Simulation summary

As measured, MgGeO3 (R-3) has a volume of 9.67 Å³/atom (diffraction). With r2SCAN, we obtain for magnesium metagermanate ilmenite a mean atomic volume of 9.7 A^3/atom.
With Stillinger-Weber (force field), we obtain for Hg4ZnSe5 [R3m] (+1% biaxial strain in the (0001) plane, other dimensions held) a strain energy of 2.123 meV atom⁻¹ and a mean in-plane stress σ_∥ (positive = tensile) of 1.248 GPa.